Computed values

Calculations on the (100) face of NiIrSi2 in Pmn2_1 (t_film = 5.2 Å) with r2SCAN yield a density of states within about 0.2 eV of the Fermi level of 0.412 states/eV per atom.
With r2SCAN, we obtain for the (110) face of AlRu2Ta in P4/mmm (t_film = 8.7 Å) a density of states within about 0.2 eV of the Fermi level of 0.521 states/eV per atom.
With PBE, we obtain for the (10-10) face of hexagonal PbPt (t_film = 15.2 Å) a density of states within about 0.2 eV of the Fermi level of 0.614 states/eV per atom.
With PBE+D3(BJ), we obtain for a sheet of MoVS4 in Pmma (1 layer) a density of states within about 0.2 eV of the Fermi level of 0.536 states/eV per atom.
With PW91, we obtain for CrTiH in Amm2 a density of states within about 0.2 eV of the Fermi level of 0.762 states/eV per atom and a mean Fermi velocity of 3.506 10⁵ m/s.
Calculations on the (10-10) face of Pb2CGe in P6_3mc (t_film = 3.6 Å) with PBEsol yield a density of states within about 0.2 eV of the Fermi level of 0.172 states/eV per atom.
Calculations on the (100) face of FeB-type TiSi in Pnma (t_film = 9.7 Å) with PBE yield a density of states within about 0.2 eV of the Fermi level of 0.544 states/eV per atom.
With PBEsol, we obtain for the (001) face of Ta2HfC3 in Cmcm (t_film = 9.0 Å) a density of states within about 0.2 eV of the Fermi level of 0.216 states/eV per atom.
With PBEsol, we obtain for a (001)-oriented slab of AuSr2C (ca. 10 Å thick, outermost gold exchanged for arsenic) a density of states within about 0.2 eV of the Fermi level of 0.946 states/eV per atom.
With r2SCAN, we obtain for the (11-20) face of V2CAs MAX phase (t_film = 7.7 Å) a density of states within about 0.2 eV of the Fermi level of 0.806 states/eV per atom.
With PBEsol, we obtain for the (11-20) face of Ag in R-3m (t_film = 4.3 Å) a density of states within about 0.2 eV of the Fermi level of 0.255 states/eV per atom.
With PBEsol, we obtain for the (110) face of rock-salt GdN (t_film = 10.4 Å) (remark: doubtful) a density of states within about 0.2 eV of the Fermi level of 0.039 states/eV per atom and a spin polarisation near the Fermi level of 96.85 %.
Calculations on the (11-20) face of GaInLi3 in R3m (t_film = 4.5 Å) with PBEsol yield a density of states within about 0.2 eV of the Fermi level of 0.343 states/eV per atom.
With LDA, we obtain for the (100) surface of NiCu5 in C2/m (4.1 Å film) a density of states within about 0.2 eV of the Fermi level of 0.429 states/eV per atom.
With AM05, we obtain for the (110) face of L10 NiFe in P4/mmm (t_film = 7.0 Å) a density of states within about 0.2 eV of the Fermi level of 1.059 states/eV per atom, a spin polarisation near the Fermi level of -66.05 % and a largest spin moment on one atom of 2.911 μB.
Calculations on a freestanding sheet of PdTa2S6 in C2/m (2 ML) with LDA yield a density of states within about 0.2 eV of the Fermi level of 0.152 states/eV per atom.
Calculations on the (11-20) face of NbTaC2 in P-6m2 (t_film = 7.6 Å) with RPBE yield a density of states within about 0.2 eV of the Fermi level of 0.373 states/eV per atom.
Calculations on the (001) surface of Co2Al5 in C2/m (11.9 Å film) with LDA yield a density of states within about 0.2 eV of the Fermi level of 0.485 states/eV per atom.
With optB88-vdW, we obtain for the (001) face of ZnSb2 in Pa-3 (t_film = 16.4 Å) a density of states within about 0.2 eV of the Fermi level of 0.409 states/eV per atom.
With PBE, we obtain for SnNiLaH2 in P6_3/mmc a density of states within about 0.2 eV of the Fermi level of 0.380 states/eV per atom.
Calculations on the (001) face of AgW2 in Fmmm (t_film = 13.9 Å) with PBEsol yield a density of states within about 0.2 eV of the Fermi level of 0.816 states/eV per atom.
Calculations on the (100) face of TiHfN in Pmn2_1 (t_film = 4.7 Å) with LDA yield a density of states within about 0.2 eV of the Fermi level of 0.999 states/eV per atom.
With PBEsol, we obtain for the (010) face of rammelsbergite (NiAs2) (t_film = 14.4 Å) a density of states within about 0.2 eV of the Fermi level of 0.425 states/eV per atom.
Calculations on fct FePt with PBEsol yield a density of states within about 0.2 eV of the Fermi level of 0.644 states/eV per atom, a mean Fermi velocity of 5.069 10⁵ m/s, a spin polarisation near the Fermi level of -35.52 % and a largest spin moment on one atom of 2.851 μB. As measured, FePt (P4/mmm) has an ordered moment of 2.8 μB (for Fe, by neutron diffraction, on a bulk sample).